Simulation summary

* Ag4CaCdN2I2 (I4/mmm, No. 139): DFT-PBE (remark: doubtful) mean Cd–neighbor distance (2 nearest neighbors) 2.223 Å
* MgZn7O8 (Pm): DFT-r2SCAN computed largest gap near E_F 1.429 eV, computed energy gap between occupied and unoccupied states 1.429 eV
* ScTaMnCo(110) (P4mm, No. 99), 10.8 Å thin film: DFT-PBEsol (remark: doubtful) mean nearest-neighbour distance 2.530 Å, geometric slab thickness excluding atomic radii 9.072 Å, closest atom–atom distance 2.444 Å
* ordered Hf0.5Zr0.5Se2 (C2/m, No. 12): r2SCAN+rVV10 (remark: doubtful) electron effective mass 0.49 mₑ
* HfTaSe3Te (Pm), Cl substituting for Se (site 4 of 6), 1 in 12: rev-vdW-DF2 DOS within ~0.4 eV of E_F 0.450 states/eV per atom
* SnPbSSe(11-20) (P3m1, No. 156), 8.1 Å thin film: DFT-PBEsol (remark: doubtful: the cells may differ in a second way, such as a distortion that only some of them made, so their differences needn't come from the stated change) electron affinity 3.9 eV
* TaW5Mo2 (Pm, No. 6), Fe substitutional on W (Fe_W) (next to 2 Mo and 6 W), 1 in every 20 substituted: DFT-r2SCAN DOS within ~0.4 eV of E_F 0.442 states/eV per atom, spin polarization around the Fermi energy 6.06 %, largest single-site spin moment (m_max) 2.724 μ_B
* ordered WS0.5Se1.5 (P3m1, No. 156), neutral W monovacancy (V_W) (next to 3 S and 3 Se), supercell of 24 atoms: HSE03 (remark: doubtful: the moment doesn't fit the electron count, so bands are partly filled on this k-mesh) computed energy gap between occupied and unoccupied states 0.000 eV, net magnetic moment of the simulation cell (spin only) 1.5 μ_B, largest single-site spin moment (m_max) 0.141 μ_B
* B11 ZrAg (P4/nmm), (110) surface, 9.7 Å film: EAM (force field) surface energy γ 1.3 J m-2
* SnAl2 (P6222): DFT-PBEsol DOS within ~0.2 eV of E_F 0.462 states/eV per atom
* GaAlB2N4 (P3m1, No. 156): PBE0@PBE computed energy gap 5.6 eV
* PdNi2(010) (Immm, No. 71), 5.3 Å thin film: DFT-PBEsol magnetic moment per atom 0.6 μ_B/atom
* Fe3Co (Pmma), (100) surface, 4.0 Å film: DFT-PBEsol DOS within ~0.2 eV of E_F 1.085 states/eV per atom, spin polarization around the Fermi energy -50.38 %, largest single-site spin moment (m_max) 2.703 μ_B
* BaSrTi2O6 (Fm-3m): PBEsol+U atomic volume 12 Å³ per atom
* PtPdSi (I-4m2), (100) surface, 8.1 Å film: DFT-PBE DOS within ~0.2 eV of E_F 0.443 states/eV per atom
* ZnSiN2 (R-3m): DFT-PBE electron effective mass 0.43 mₑ
* aluminum(III) oxide(010) (Pnnm, No. 58), 19.4 Å thin film: DFT-PBE ionisation energy 7.4 eV
* ZrCuSiAs (P4/nmm, No. 129): DFT-PBEsol unit-cell edge length a 3.640 Å, unit-cell edge length c 9.514 Å [measured: a = 3.661, c = 9.604 Å (powder X-ray diffraction)]
* BiSbSe2S (R3m): PBE+D3(BJ) electron effective mass 0.26 mₑ
* MoSeTe, neutral Te antisite on the Se site (Te_Se) in a sheet, supercell of 36 atoms: DFT-PBE (remark: doubtful) ionisation energy 5.4 eV
* LiAgF2 (I-42d, No. 122), Pb substitutional on Li (Pb_Li), 1 in every 8 substituted: SCAN (remark: doubtful: it includes the strain energy of another functional's geometry) substitution energy 3.2 eV
* WMoSe3Te (P3m1, No. 156): PBE0@PBE computed largest gap near E_F 1.750 eV, computed energy gap between occupied and unoccupied states 1.750 eV
* TaWSi4 (Cmmm, No. 65), neutral Si antisite on the W site (Si_W), supercell size: 36 atoms, reference: pure elements: r2SCAN+SOC (remark: doubtful: it includes the strain energy of another functional's geometry) formation energy E_f 4.2 eV
* half-Heusler TiPtGe(110), 10.5 Å thin film: optB88-vdW ionisation energy 4.5 eV
* ordered Sn0.125Si0.375Ge0.5 (P-43m, No. 215), neutral Sn monovacancy (V_Sn), supercell size: 32 atoms, reference: pure elements: DFT-PBEsol formation energy E_f 2.5 eV
* LiPd2Sb (Fm-3m, No. 225), neutral Li monovacancy (V_Li), supercell size: 32 atoms, reference: pure elements: DFT (LDA) (remark: doubtful: it includes the strain energy of another functional's geometry) formation energy E_f 2.0 eV
* CdCoTe2 (R3m, No. 160): MACE-MPA-0 (machine-learned potential) (remark: not the ground state) incompressibility 34 GPa
* alpha-cristobalite GeO2 (P41212), (001) surface, 9.0 Å film: PBE+D3 electron affinity 5.9 eV
* ordered AlP0.25As0.75 (Amm2, No. 38), neutral Al self-interstitial (Al_i), supercell of 64 atoms: DFT-r2SCAN maximum host-atom displacement Δr_max 0.205 Å
* ordered PbS0.8Se0.2(11-20) (R-3m, No. 166), 8.4 Å thin film: DFT-PBEsol electron affinity 3.4 eV
* lead(II) metasilicate (Pm-3m, No. 221), neutral Si antisite on the Pb site (Si_Pb), supercell of 40 atoms: DFT-PBEsol average outward movement of the atoms coordinating the defect site -0.048 Å, maximum host-atom displacement Δr_max 0.048 Å
* CdZn2S3 (I-4m2, No. 119): DFT-PBE unit-cell edge length a 3.949 Å, unit-cell edge length c 16.96 Å, ρ 4.261 g/cm³, mean nearest-neighbour distance 2.401 Å, closest atom–atom distance 2.372 Å